At the PET-OMAD-S (machine-learned potential) level, orthorhombic CuSe (Cmcm) (+1.6% (001) biaxial strain) shows an energy relative to the unstrained cell of 5.455 meV/atom and a mean in-plane stress, positive in tension of 2.780 GPa.

According to PBEsol, orthorhombic NiGe (Pnma) (-0.8% uniaxial strain along [100]) has a lattice constant a of 5.287 Å, a lattice constant b of 3.445 Å, a lattice constant c of 5.753 Å, a density of 8.325 g/cm³, a mean distance to the nearest neighbour of 2.322 Å and a shortest distance from Ge to its first shell of neighbours of 2.322 Å. Experimentally, NiGe (Pnma) has a = 5.4, b = 3.45, c = 5.85 Å (powder, X-ray diffraction, on the paper's own axes).

According to GW (G0W0@LDA), tetragonal KLiTe (P4/nmm) (+2% (001) biaxial strain) has a calculated smallest direct gap of 3.623 eV.

According to r²SCAN, hexagonal NbFeB (P-62m) (remark: doubtful) has a spin polarisation near the Fermi level of 67.20 % and a largest spin moment on one atom of 0.800 μB.

According to PBE, monoclinic Li2TaNbO6 (C2) (under uniaxial strain of +1% in the [010] direction, other dimensions fixed) (remark: doubtful) has a mean electron mass of 4.09 m_e.

According to SevenNet-l3i5 (machine-learned potential), Na3CaLuSe4 (P-43m) has a longitudinal speed of sound in a polycrystal of 3.570 km/s, a transverse speed of sound in a polycrystal of 1.764 km/s and an elastic Debye temperature of 188.4 K.

According to HSE06, NiAs-type CrTe (P63/mmc) (spins ferromagnetic) has a largest spin moment on one atom of 3.910 μB. In the lab, CrTe (NiAs type, P63/mmc) shows an ordered moment of 2.45 μB (for Cr).

According to PBEsol, orthorhombic W2MoO9 (Cmmm) (-1% strain applied along the [010] axis) has a lattice constant a of 7.424 Å, a lattice constant b of 12.67 Å, a lattice constant c of 3.804 Å, a density of 5.639 g/cm³, a mean distance to the nearest neighbour of 1.897 Å and a shortest distance from O to its first shell of neighbours of 1.887 Å.

According to WC, tetragonal ordered Hf0.5Zr0.5O2 (P-4m2) (-0.8% strain applied along the [110] axis) (remark: doubtful) has a hole mass (harmonic mean over directions) of 1.245 m_e.

According to RPBE, monoclinic Sc5GaN6 (C2/m) (remark: doubtful: it includes the strain energy of another functional's geometry) has an energy of formation of -1.36 eV/atom.

At the PBE level, monoclinic SnCd6SeTe6 (Cm) (in the SnGe6SeTe6 lattice) shows a mean distance to the nearest neighbour of 2.927 Å.

At the WC level, monoclinic ordered Ta0.25Nb0.75P (Cc) (Cc configuration, 50% heteroatomic pairs) (remark: doubtful: it includes the strain energy of another functional's geometry) shows an energy of formation of -1.08 eV/atom.

According to PBE+D3(BJ), monoclinic ordered WS1.25Se0.75 (Cm) (Cm configuration, 45% heteroatomic pairs) has an energy of formation of -0.80 eV/atom.

According to rigid-ion Morse (force field), Mg3ZnSi2O8 (R-3m) (+0.8% biaxial strain in the (0001) plane) has an energy relative to the unstrained cell of 1.394 meV/atom and a mean in-plane stress, positive in tension of 2.861 GPa.

According to PET-MAD-S 1.6 (machine-learned potential), hexagonal TaMo3As4 (P-6m2) has an elastic constant C44 of 155.8 GPa, a Poisson's ratio (Hill average) of 0.212, a longitudinal speed of sound in a polycrystal of 5.870 km/s, a transverse speed of sound in a polycrystal of 3.548 km/s and an elastic Debye temperature of 458.7 K.

At the PBEsol level, a 2D sheet of SiP (in the GeP lattice) shows an electron affinity of 4.24 eV.

According to PBE, cubic SnZr5N8 (F-43m) (remark: doubtful) has a hole mass (harmonic mean over directions) of 0.653 m_e.

At the RPBE level, Tl3AsSe2S (Cm) shows a calculated band gap of 1.47 eV.

According to PBEsol, monoclinic ZnMnTe2 (Cm) has a volume of 28.6 Å³/atom.

At the HSE06@PBE level, trigonal ordered Cd0.5Zn0.5S (P3m1) (-2.4% strain applied along the [1-100] axis) shows a calculated smallest direct gap of 2.377 eV.

At the r²SCAN level, hexagonal WC (P-6m2) (+3% (0001) biaxial strain) shows a density of states within about 0.2 eV of the Fermi level of 0.156 states/eV per atom, a mean Fermi velocity of 5.176 10⁵ m/s, an energy relative to the unstrained cell of 49.19 meV/atom and a mean in-plane stress, positive in tension of 24.04 GPa.

According to PBE+D3(BJ), HfPtSe2Te2 (Pm) has an energy of formation of -0.65 eV/atom.

According to WC, orthorhombic VFeCoNi (Pmmm) (remark: doubtful) has a density of states within about 0.2 eV of the Fermi level of 0.486 states/eV per atom, a mean Fermi velocity of 3.105 10⁵ m/s, a spin polarisation near the Fermi level of -75.35 % and a largest spin moment on one atom of 1.928 μB.

According to AM05, monoclinic ordered Sn0.625Si0.375 (Cm) has an energy of formation of 0.14 eV/atom.